First-principles data

Pt2Ir3Al5 [P4/mmm, tetragonal] | DFT-PBEsol | V/N: 13.8 Å^3/atom
Mg3P2 [C2/m, monoclinic], -0.8% (001) biaxial strain | mBEEF | V/N: 19.4 Å^3/atom; vs observed: unstrained Mg3P2 (Pn-3m): volume = 20.75 Å³/atom (diffraction)